Li3CuO2 (Ibam) by an optimally tuned hybrid with spin-orbit coupling => computed energy band gap 4.0 eV
FeGe (C2/m) by DFT (r2SCAN) => computed energy band gap 0.0 eV; vs observed: FeGe (hexagonal kagome (CoSn type), P6/mmm): band gap 0 eV (metallic, no gap)